Computed values

BIBO (BiB3O6) was studied in PBEsol (remark: without LO-TO splitting), where its highest zone-center phonon equals 1457 cm⁻¹. Experimentally, it has a highest zone-centre phonon of 1484 cm⁻¹ (single crystal, 300 K, polarized infrared reflectivity).
A two-dimensional structure of BN (in-plane strain: -0.75%, biaxial) was studied in PBEsol, where its mean distance to the nearest neighbour equals 1.435 Å, its height between the outermost atoms equals 0.000 Å, its shortest distance from B to its first shell of neighbours equals 1.435 Å and its longest distance from B to its first shell of neighbours equals 1.435 Å.